DFT results

Within HSE06 hybrid DFT, CsPO3 (space group Pnma) is found to have a calculated least direct gap of 6.71 eV.
Within HSE06 hybrid DFT, Ag8Ta(BC4N4)7(CN)4 (space group R3) is found to have a calculated least direct gap of 2.54 eV.
Within HSE06 hybrid DFT, chalcopyrite CdSnP<sub>2</sub> (space group I-42d) is found to have a calculated least direct gap of 1.20 eV. Measurements on CdSnP2 (I-42d) find a band gap of 1.23 eV (77 K, direct, A transition, photoluminescence).
Within HSE06 hybrid DFT, orthorhombic Ba3 Cr1 O6 (space group Cmc2<sub>1</sub>) is found to have a calculated least direct gap of 1.87 eV and a calculated band gap with spin-orbit coupling of 1.86 eV.
trigonal K2 O8 Rb1 Sm1 V2 (space group P-3m1) was studied in HSE06 hybrid DFT (remark: 4f levels left out), where its calculated least direct gap equals 5.09 eV.
MnSnTeO6 (space group P321) was studied in HSE06 hybrid DFT, where its calculated least direct gap equals 2.43 eV, its density equals 6.13 g/cm³ and its energy above competing phases equals -12 meV/atom.
Within HSE06 hybrid DFT, rhombohedral Br8 Na2 Pb3 (space group R-3m) is found to have a calculated least direct gap of 3.87 eV.
Within HSE06 hybrid DFT, trigonal O2 Se1 Y2 (space group P-3m1) is found to have a calculated least direct gap of 3.38 eV, a calculated band gap with spin-orbit coupling of 2.99 eV, a density of 5.58 g/cm³ and an energy above competing phases of -79 meV/atom.
Within HSE06 hybrid DFT, orthorhombic C2 Na1 O6 Pr1 (space group Pmc2<sub>1</sub>) (remark: 4f levels left out) is found to have a calculated least direct gap of 6.71 eV and a calculated band gap with spin-orbit coupling of 6.60 eV.
Within HSE06 hybrid DFT, orthorhombic Ca1 O4 Rh2 (space group Pnma) is found to have a calculated least direct gap of 2.80 eV and a density of 6.87 g/cm³.
Within HSE06 hybrid DFT, orthorhombic Mo1 O3 Y1 (space group Pnma) is found to have a calculated least direct gap of 2.62 eV.
monoclinic Er1 O9 Ta3 (space group P2<sub>1</sub>/m) was studied in HSE06 hybrid DFT (remark: 4f levels left out), where its calculated least direct gap equals 4.29 eV and its calculated band gap with spin-orbit coupling equals 4.06 eV.
Cs2NbSeBr5 (space group I4mm) was studied in HSE06 hybrid DFT, where its calculated least direct gap equals 2.25 eV and its calculated band gap with spin-orbit coupling equals 2.11 eV.
Within HSEsol, CuAlTe2 (space group I-42d) is found to have a calculated least direct gap of 2.23 eV, a calculated band gap with spin-orbit coupling of 2.02 eV, a density of 5.36 g/cm³ and an energy above competing phases of -70 meV/atom. When it is measured, the band gap is 2.06 eV (chalcopyrite, 300 K), the band gap is 2.06 eV and the density is 5.5 g/cm³ (chalcopyrite).
tetragonal Cl1 F2 Ho1 (space group P4<sub>2</sub>/mnm) was studied in HSE06 hybrid DFT (remark: 4f levels left out), where its calculated least direct gap equals 7.45 eV.
Within r2SCANh, triclinic Ge5 O24 Sn1 Zn12 (space group P1) is found to have a calculated least direct gap of 3.48 eV, a calculated band gap with spin-orbit coupling of 3.48 eV, a density of 4.87 g/cm³ and an energy above competing phases of 32 meV/atom.
Al2Te3 (space group R-3c) was studied in HSE06 hybrid DFT, where its calculated least direct gap equals 0.89 eV. Measurements on Al2Te3 (wurtzite, P63mc) find an optical gap of 2.2 eV (300 K).
Within r2SCAN+U, triclinic Fe8 O9 (space group P-1) is found to have a calculated least direct gap of 1.34 eV.
CaCu2SnSe4 (space group I-42m) was studied in HSE06 hybrid DFT, where its calculated least direct gap equals 1.39 eV and its calculated band gap with spin-orbit coupling equals 1.35 eV.
tetragonal Ag1 Ba4 Ga5 Se12 (space group P-4) was studied in HSE06 hybrid DFT, where its calculated least direct gap equals 2.65 eV, its calculated band gap with spin-orbit coupling equals 2.57 eV, its density equals 5.15 g/cm³ and its energy above competing phases equals 16 meV/atom.
Within HSE06 hybrid DFT, cubic In2 O7 Sn2 (space group Fd-3m) is found to have a calculated least direct gap of 2.04 eV, a calculated band gap with spin-orbit coupling of 2.02 eV, a density of 7.23 g/cm³ and an energy above competing phases of 113 meV/atom.
Within HSE06 hybrid DFT, YWN2 (space group P-1) is found to have a calculated least direct gap of 0.76 eV and a calculated band gap with spin-orbit coupling of 0.29 eV.
Within HSE06 hybrid DFT, orthorhombic As4 Cd2 Ge1 (space group Pnma) is found to have a calculated least direct gap of 0.92 eV.
Within HSE06 hybrid DFT, Sr2Mg(BO3)2 (space group C2/m) is found to have a calculated least direct gap of 6.52 eV and a calculated band gap with spin-orbit coupling of 6.52 eV. In experiments on it, the optical gap is 7.21 eV (single crystal, UV cut-off edge in transmission).